{"formula": "SrCuBi", "sg": "No. 160", "xc": "DFT (PBEsol)", "density of states within about 0.4 eV of the Fermi level [states/eV per atom]": 0.215}
{"formula": "La5As4Bi", "sg": "I4/mmm", "case": "(110) surface, 12.4 Å film", "xc": "r2SCAN+SOC", "remark": "doubtful: it includes the strain energy of another functional's geometry", "surface energy [J/m2]": 0.57}
{"formula": "MgHg2ZnS4", "sg": "No. 160", "case": "(11-20) face, t_film = 10.1 Å", "xc": "DFT (PBEsol)", "ionization potential [eV]": 5.83}
{"formula": "PdNiGe", "sg": "No. 129", "case": "In atom occupying a Pd lattice site, 25% In-doped", "xc": "AM05", "density of states within about 0.4 eV of the Fermi level [states/eV per atom]": 0.489}
{"formula": "orthorhombic SrSnO3", "sg": "No. 62", "case": "P atom occupying an O lattice site (5-fold site), site fraction 1/24", "xc": "r2SCAN meta-GGA", "net spin moment of the cell [μB]": 1, "largest spin moment on one atom [μB]": 0.478}
{"formula": "TiS2I2", "case": "sheet", "xc": "vdW-DF-C09", "electron affinity [eV]": 4.93}
{"formula": "In2Al2AsSb3", "sg": "No. 1", "case": "neutral Al on the As site, 32-site supercell", "xc": "DFT (PBEsol)", "theoretical widest gap near the Fermi level [eV]": 0.384, "theoretical gap between filled and empty levels [eV]": 0.000}
{"formula": "Li3AcAsP", "sg": "C2/m", "xc": "rev-vdW-DF2", "theoretical band gap [eV]": 0.64}
{"formula": "Bi2Fe4SO8", "sg": "Pm", "case": "close pair", "xc": "r2SCAN meta-GGA", "remark": "not the ground state", "lattice constant a [Å]": 8.001, "lattice constant b [Å]": 6.283, "lattice constant c [Å]": 8.308, "shortest distance between the two S atoms [Å]": 2.887}
{"formula": "InGa6P3As4", "sg": "No. 1", "case": "neutral Ga monovacancy (site 3 of 6), relative to the pure elements, supercell of 28 atoms", "xc": "HSE06 hybrid DFT", "remark": "doubtful: it includes the strain energy of another functional's geometry", "formation energy [eV]": 4.46}
{"formula": "FeNi5", "sg": "P4/mmm", "case": "(101) surface, 11.9 Å film", "xc": "SOGGA", "density of states within about 0.2 eV of the Fermi level [states/eV per atom]": 1.347, "spin polarisation near the Fermi level [%]": -74.43, "largest spin moment on one atom [μB]": 2.789}
{"formula": "TaSiP", "case": "(100) film, about 8 Å thick (on the ordered crystal's own axes), with V for the outermost Ta", "xc": "PBEsol+DMFT", "largest lasting moment of a d shell in the paramagnet [μB]": 0.595, "largest instantaneous moment of a d shell [μB]": 1.982, "mass enhancement of the quasiparticles": 1.383}
{"formula": "CuAl2-type Ta2Ni", "case": "Na atom occupying a Ta lattice site, site fraction 1/16", "xc": "r2SCAN meta-GGA", "substitution energy [eV]": 3.55}
{"formula": "Sc6O5", "sg": "No. 12", "case": "N atom occupying an O lattice site (site 3 of 3), site fraction 1/15", "xc": "r2SCAN meta-GGA", "density of states within about 0.4 eV of the Fermi level [states/eV per atom]": 0.465}
{"formula": "CsRbSrSe2O8", "sg": "No. 160", "xc": "mBEEF", "electron effective mass [m_e]": 0.56}
{"formula": "GdYSc2O6", "sg": "No. 31", "xc": "HSE06 hybrid DFT", "theoretical band gap [eV]": 6.24}
{"formula": "In3TiSn2O6", "sg": "No. 12", "xc": "r2SCAN meta-GGA", "density [g/cm³]": 6.612, "mean distance to the nearest neighbour [Å]": 2.111, "lattice constant a [Å]": 5.714, "lattice constant b [Å]": 9.687, "lattice constant c [Å]": 6.850, "β of the conventional cell [°]": 106.0}
{"formula": "InSiTe3", "sg": "No. 12", "case": "sheet, 1 layer thick", "xc": "HSE06+D3", "electron affinity [eV]": 4.19}
{"formula": "BaScIrO6", "sg": "P312", "case": "neutral Li interstitial, 27-atom cell, from the pure elements", "xc": "r2SCAN meta-GGA", "remark": "doubtful", "formation energy [eV]": -3.57}
{"formula": "Sr2Cu3Al6", "case": "(10-10) film, ≈13-Å-thick layer with the outermost Cu substituted by Ni, indices in the ordered crystal's lattice basis", "xc": "HSE06 hybrid DFT", "theoretical band gap [eV]": 0.00}
{"formula": "BiTaO4", "sg": "No. 2", "case": "K atom occupying a Bi lattice site (site 2 of 2), site fraction 1/4", "xc": "RS-DDH+SOC", "remark": "doubtful", "theoretical widest gap near the Fermi level [eV]": 1.873, "measured": "undoped BiTaO4 (P-1): band gap = 3.06 eV (powder, UV-vis diffuse reflectance)"}
{"formula": "CuInSn2", "sg": "No. 123", "case": "(110) face, t_film = 9.1 Å", "xc": "r2SCAN meta-GGA", "theoretical band gap [eV]": 0.00}
{"formula": "MgAlGaHfO6", "sg": "R3", "xc": "MACE-MPA-0 (machine-learned potential)", "elastic Debye temperature [K]": 542.6}
{"formula": "SrAg2SnS3Se", "sg": "No. 1", "case": "neutral Ag monovacancy (site 1 of 2), 32-site supercell", "xc": "r2SCAN meta-GGA", "mean outward shift of the defect site's first shell of neighbours [Å]": 0.078, "largest shift of a host atom [Å]": 0.240}